Calculated properties

Calculations on CsCl-type TiOs with PBEsol (remark: doubtful) yield a mean magnitude of the group velocity on the Fermi surface of 6.886 10⁵ m/s. With PBEsol, we obtain for KLiTe [P4/nmm] (at 4 GPa) a calculated smallest valence-to-conduction band gap at the same k-point of 2.955 eV. Calculations on barium trisulfide (BaS₃) [P-42₁m] with PBEsol yield a D_calc of 4.105 g/cc, a mean nearest-neighbour distance of 2.352 Å, an a of 6.788 Å, a length of lattice vector c of 4.100 Å and an average S-site bond length (first coordination sphere) of 2.077 Å. Measurements on it find a density of 3.94 g/cm³ and a = 6.871, c = 4.168 Å (single crystal, X-ray diffraction). With PBEsol, we obtain for NaCl-type sodium iodide (under 2 GPa) an average volume per atom of 29.8 Å3/atom. Experiment gives NaI (Fm-3m) at ambient pressure a volume of 33.90 Å³/atom (diffraction).